Calculated properties

Bi4SnTe7 (space group P-3m1, #164)
functional: r2SCAN+rVV10
E_f: -0.27 eV/atom
lab value: formation enthalpy -255.8 kJ/mol (298 K, EMF)

NaAcS2 (space group I41/amd)
functional: r2SCAN+rVV10
E_f: -2.11 eV/atom

CdGaSbTe (space group R3m, #160)
functional: DFT-r2SCAN
E_f: -0.36 eV/atom

Co3Al (space group Fm-3m)
functional: DFT-r2SCAN
E_f: -0.23 eV/atom

Ca2Mn2Ni15 (space group R-3m, #166)
functional: DFT-r2SCAN
E_f: -0.10 eV/atom

Ta2C (space group Pbcn, #60)
functional: DFT-r2SCAN
E_f: -0.65 eV/atom
lab value: Ta2C (P-3m1): formation enthalpy -200.4 kJ/mol (powder, 298 K, torsion-effusion CO equilibrium pressures at 1740-1900 K)

ZnNi2O3(O2) (space group C2/m, #12)
functional: DFT-r2SCAN
E_f: -0.98 eV/atom

Sc5SbSe4 (space group Immm, #71)
functional: r2SCAN+rVV10
E_f: -1.68 eV/atom

Hf2MoSi2 (space group P4/mbm, #127)
functional: DFT-r2SCAN
E_f: -0.82 eV/atom

Li4Al3Cr3Sb2O16 (space group Cm, #8)
functional: r2SCAN+U
E_f: -2.52 eV/atom

Fe7Sb10O18Br8 (space group P-1, #2)
functional: r2SCAN+U+rVV10
E_f: -1.36 eV/atom

WAl6Ge (space group P3, #143), non-spin-polarized
functional: DFT-r2SCAN
E_f: -0.05 eV/atom